Computed values

Measurements on KC (I41/acd) find a volume of 26.00 Å³/atom (diffraction). With PET-OMat-S (machine-learned potential), we obtain for KC (I4_1/acd, #142) an average volume per atom of 26.9 A^3/atom.
In the lab, Ge (Fd-3m) shows a volume of 22.63 Å³/atom (diffraction). Calculations on Ge (P63/mmc) with r²SCAN yield an average volume per atom of 18.8 A^3/atom.
In experiments on unstrained Ge2N2O (Cmc21), the volume is 13.68 Å³/atom (diffraction). Calculations on Ge2N2O (Cmc2_1, #36) (-1% isotropic strain within the (010) plane) with PET-OMat-S (machine-learned potential) yield an average volume per atom of 14.0 A^3/atom.
In experiments on unstrained AlN (P63mc), the volume is 10.43 Å³/atom (diffraction). With MEAM (force field), we obtain for AlN (F-43m) (+0.8% biaxial strain in the (110) plane) an average volume per atom of 10.5 A^3/atom.
With PBEsol, we obtain for AlTaZrC (P-3m1, #164) an average volume per atom of 15.5 A^3/atom.
With r²SCAN, we obtain for L21 SnHfRu2 an average volume per atom of 16.4 A^3/atom.
With SevenNet-l3i5 (machine-learned potential), we obtain for CuSbF4 (Cmmm, #65) an average volume per atom of 15.5 A^3/atom.
With SevenNet-l3i5+D3(BJ) (machine-learned potential), we obtain for ordered Zr0.25Hf0.75O2 (C222, #21) an average volume per atom of 14.2 A^3/atom.
With GFN1-xTB (tight binding), we obtain for ordered CoGe0.25Si0.75 (R3, #146) (external pressure of 6 GPa) an average volume per atom of 11.3 A^3/atom.
Calculations on TiP (P-6m2, #187) with MACE-MPA-0 (machine-learned potential) yield an average volume per atom of 15.5 A^3/atom.
With MACE-MPA-0 (machine-learned potential), we obtain for Os4RbCsO12 (I-4m2, #119) (-3% isotropic strain within the (001) plane) an average volume per atom of 14.6 A^3/atom.
Measurements on Sn (I41/amd) find a volume of 27.06 Å³/atom (298 K, diffraction). With GFN1-xTB (tight binding), we obtain for lonsdaleite-type Sn an average volume per atom of 34.5 A^3/atom.
With PBE, we obtain for YSc4N5 (I4/mmm, #139) (-1% [001] uniaxial strain) an average volume per atom of 12.2 A^3/atom.
Calculations on CuNi (P-6m2, #187) with WC yield an average volume per atom of 10.8 A^3/atom.
With r²SCAN, we obtain for ordered In0.5Sc0.5N (P3m1, #156) an average volume per atom of 14.9 A^3/atom.
Experiment gives GeO2 (P42/mnm) a volume of 9.26 Å³/atom (diffraction). Calculations on alpha-PbO2-type GeO2 (Pbcn) with r2SCAN+D3(BJ) yield an average volume per atom of 9.1 A^3/atom.
With PBE, we obtain for RhRu5 (Pmm2, #25) (+2% isotropic strain within the (001) plane) an average volume per atom of 14.2 A^3/atom.
Calculations on ordered Sn0.5Ge0.5S (Pmn2_1, #31) (external pressure of 4 GPa) with LDA yield an average volume per atom of 19.6 A^3/atom.
Measurements on Rh (Fm-3m) find a volume of 13.75 Å³/atom (diffraction). With r²SCAN, we obtain for fcc Rh an average volume per atom of 13.9 A^3/atom.
Calculations on Fe3Pt2Ni5 (C2/m) (+4.5% biaxial strain in the (001) plane) with EAM (force field) yield an average volume per atom of 11.5 A^3/atom.
As measured, Cr (Im-3m) at ambient pressure has a volume of 11.99 Å³/atom (diffraction). With ADP (force field), we obtain for Cr (Im-3m, #229) (external pressure of 6 GPa) an average volume per atom of 11.6 A^3/atom.
With PBEsol, we obtain for Zn4LaLiGe4 (P4mm, #99) an average volume per atom of 18.8 A^3/atom.
With PBE, we obtain for ordered Sn0.5Ge0.5 (F-43m, #216) an average volume per atom of 30.0 A^3/atom.
Calculations on Zn3HgTe4 (P63mc) with MACE-MPA-0 (machine-learned potential) yield an average volume per atom of 31.5 A^3/atom.
Calculations on GeSi11 (Cm) (-2.4% biaxial strain in the (001) plane) with PBEsol yield an average volume per atom of 19.7 A^3/atom.
In the lab, FePS3 (C2/m) shows a volume of 19.57 Å³/atom (diffraction). Calculations on FePS3 (C2/m, #12) with rVV10 (remark: not the ground state) yield an average volume per atom of 19.6 A^3/atom.
With rVV10, we obtain for Al2B2N3As (Pmm2, #25) an average volume per atom of 14.4 A^3/atom.
Calculations on WGe2SiO8 (P3m1, #156) with AM05 yield an average volume per atom of 22.6 A^3/atom.
Calculations on YSc5N6 (P4/mmm, #123) with PBEsol yield an average volume per atom of 11.8 A^3/atom.
Calculations on Ta2Nb3N5 (C2/m) (at 4 GPa) with PBEsol yield an average volume per atom of 10.4 A^3/atom.
Calculations on Co2LaCeSi2 (P4mm, #99) (+0.5% isotropic strain within the (001) plane) with PBEsol yield an average volume per atom of 18.3 A^3/atom.
With r²SCAN, we obtain for Ti2HfCa3O9 (P-3m1, #164) an average volume per atom of 12.2 A^3/atom.